We ran optPBE-vdW on FeGe2F6 (P-1) ((001)-plane biaxial strain: -2%) and found that its magnetization M is 0.44 μ_B/atom. When SrCaFeN2 (C2/m) is calculated with HSE06 (remark: not the ground state), the magnetization M is 0.40 μ_B/atom. When KGeVCl6 (C2) (magnetic ordering: 90° spiral) is calculated with PBEsol, the magnetization M is 0.00 μ_B/atom. When Na2HgMnCl6 (R3) (spins ferromagnetic) is calculated with M08-SO, the magnetization M is 0.50 μ_B/atom. When CrCo (Pm-3m) (keeping the CrAl lattice) is calculated with HSE06, the magnetization M is 0.93 μ_B/atom. We ran optPBE-vdW on Hf2TaMn3 (R-3m) and found that its magnetization M is 0.35 μ_B/atom. When MnReIr8 (P4/m) (spins 120° spiral) is calculated with BLYP, the magnetization M is 0.00 μ_B/atom. We ran r²SCAN on GaCoF6 (R-3) (at 10 GPa) and found that its magnetization M is 0.50 μ_B/atom. When MnB4 (Pnnm) (ε = +2.25% along [100], all other strain components zero) is calculated with r²SCAN+rVV10, the magnetization M is 0.13 μ_B/atom. We ran PBEsol+SOC on B19 TiAu martensite (uniaxial strain ε = -1.5% along [010]) (remark: doubtful: the result may owe much to the strain of another method's geometry) and found that its magnetization M is 0.40 μ_B/atom. We ran PBEsol on FeCo2Ge4 (C2/m) (+0.8% biaxial strain in the (001) plane) and found that its magnetization M is 0.10 μ_B/atom. We ran r²SCAN on Co4NiVS8 (R3m) ((0001)-plane biaxial strain: +2%) and found that its magnetization M is 0.21 μ_B/atom. When VC (P-6m2) is calculated with HSE03, the magnetization M is 0.45 μ_B/atom. When FePd2Cu (I4/mmm) (magnetic ordering: 90° spiral) is calculated with LDA, the magnetization M is 0.00 μ_B/atom. We ran HSE12 on CuNb2O6 (P42/mnm) and found that its magnetization M is 0.11 μ_B/atom. We ran SCAN on PbMn2F6 (P-31m) and found that its magnetization M is 1.11 μ_B/atom. We ran PBEsol on WFe2AuN (P4/mmm) (on the lattice of CrFe2AuN) and found that its magnetization M is 0.61 μ_B/atom. We ran PBEsol on Fe3Sn2 (R-3m) (ε = +3% along [0001], all other strain components zero) and found that its magnetization M is 1.21 μ_B/atom. As measured, Fe3Sn2 (R-3m) has a net moment of 1.26 μB/atom (roughly, at 5 K, by magnetometry, on a single crystal). When MnPd2Ga (Fm-3m) is calculated with HSE06, the magnetization M is 1.14 μ_B/atom. We ran MN15-L on PdNO2F6 (Cmmm) and found that its magnetization M is 0.10 μ_B/atom. We ran AM05 on Mn2STe (Pmc2_1) and found that its magnetization M is 2.43 μ_B/atom. We ran r²SCAN on MnFeHfSn2 (I-4m2) and found that its magnetization M is 1.20 μ_B/atom. We ran HSE12s on tetrataenite (NiFe) and found that its magnetization M is 1.99 μ_B/atom. In the lab, Fe0.5Ni0.5 (alloy, Fm-3m) shows a saturation moment per atom of 1.69 μB (experimental value quoted from Swartzendruber et al.). When MnGe2 (P4/mmm) (↑↓↑↓ spin stacking of (110) planes) is calculated with PBEsol, the magnetization M is 0.00 μ_B/atom.